Li2CoO2 in Ibca was studied in r²SCAN+U, where its calculated band gap equals 2.41 eV.

Within r2SCAN, SrTiNb2N5 (strontium titanium niobium nitride) in P2_1/m is found to have a formation energy of -1.34 eV per atom.

Within HSE06, TiTcO4 (titanium technetium oxide) in Cmmm is found to have a calculated minimum direct band gap of 2.27 eV.

Within r2SCAN, LiFe3Pd4Al8 intermetallic in Pm-3m is found to have a shear modulus G of 73 GPa and a Young's modulus E of 186 GPa.

Ag2ZnSnS3 (silver zinc tin sulfide) in Cm was studied in r²SCAN+rVV10, where its formation energy equals -0.43 eV per atom.

Ni9Sn intermetallic in P4/mmm (double counting: fixed, bands: pbesol, kelvin: 600) was studied in PBEsol+DMFT at 600 K with a fixed double counting, where its magnetic-ion share of the DMFT DOS at the gap edge where that share is smaller (0 if gapless or if a wide band sets the gap) equals 0.00 %.

In experiments on Co3S4 (linnaeite, Fd-3m), the formation enthalpy is -347.5 kJ/mol (298 K). Within r²SCAN+rVV10, Co3S4 in C2/m is found to have a formation energy of -0.50 eV per atom.

Within r²SCAN+rVV10, Ag2ZnGeTe4 in I-42m is found to have a density of 5.97 g/cm^3, an energy relative to competing phases of 30 meV/atom, an atomization energy per atom of 2.91 eV per atom and a density of states at the Fermi level of 0.03 per eV per atom.

When ThC (Fm-3m) is measured, the formation enthalpy is -123.8 kJ/mol, or -0.6418 eV/atom (298 K, standard enthalpy of formation). Within r2SCAN, ThC in Cmcm is found to have a formation energy of -0.22 eV per atom.

Within r²SCAN+rVV10, Ge2Se5 in P2/c is found to have a magnetic moment per atom of 0.00 Bohr magnetons per atom.

Within r²SCAN+rVV10, molybdenum triselenide in P2 is found to have a density of 5.25 g/cm^3, an energy relative to competing phases of 48 meV/atom and an atomization energy per atom of 4.04 eV per atom.

Within r2SCAN, K3Mg2Mn4Zn6P9 in Cm is found to have a max. atomic moment of 3.96 μ_B, a μ0M of 0.00 T and an energy advantage of parallel spin alignment over the best alternative arrangement of -174.1 meV per magnetic atom.